compound & symmetry & system & method & remark & result & expt. \\
\hline
monoclinic BiSbTe$_3$ & P2$_1$/m & freestanding sheet, 1 layer & DFT (LDA) & - & electron affinity 4.58 eV & - \\
monoclinic ordered Ga$_{0.25}$Al$_{0.75}$N & Pm & point defect Ga$_{\mathrm{Al}}^{0}$ (site 1 of 3), 32-atom cell & DFT-PBEsol & - & mean outward shift of the defect site's first shell of neighbours 0.046 Å; largest shift of a host atom 0.053 Å & - \\
tetragonal CuO & P4$_2$/mmc & (101) surface plane, 10.2 Å film & DFT-PBE & - & density of states within about 0.2 eV of the Fermi level 0.618 states/eV per atom & - \\
monoclinic TaWMoSi$_6$ & Cm & point defect H$_{\mathrm{i}}^{0}$, 27-atom cell, from the pure elements & PET-MAD-S 1.6 (machine-learned potential) & - & formation energy 0.83 eV & - \\
β-SbO$_2$ & - & (001) surface plane, 11.8 Å film & r2SCAN+rVV10 & - & work function 5.29 eV & - \\
GaSe & - & freestanding sheet & DFT (LDA) & - & ionization energy 5.92 eV & - \\
monoclinic KLiMnO$_2$ & C2/m & point defect Fe$_{\mathrm{Mn}}$, 1 in 6 & AM05 & doubtful: it includes the strain energy of another functional's geometry & substitution energy 0.82 eV & - \\
B1 ZnO & - & (110) surface plane, 7.6 Å film & DFT-PBE & - & work function 4.93 eV & ZnO (wurtzite, P63mc): work function = 4.5 eV (nominal, varies with doping and surface) \\
hexagonal MgZn$_2$O$_3$ & P6$_3$mc & - & PBE+D3 & - & calculated widest gap near the Fermi level 1.512 eV; calculated gap between filled and empty levels 1.512 eV & MgZn2O3 (alloy, P63mc): band gap = 3.99 eV (film, optical transmission) \\
hexagonal YAuSn & P6$_3$mc & (10-10) surface plane, 12.2 Å film & DFT-PBE & - & work function 4.49 eV & - \\
monoclinic MoReS$_4$ & Cm & - & PBE+D3(BJ) & - & lattice constant a 12.14 Å; lattice constant b 3.115 Å; lattice constant c 5.460 Å; density 6.680 g/cm³; mean distance to the nearest neighbour 2.385 Å; β of the conventional cell 98.75 ° & - \\
triclinic PdBiSb & P-1 & (001) surface plane, 12.6 Å film & DFT-PBE & - & density of states within about 0.2 eV of the Fermi level 0.510 states/eV per atom & - \\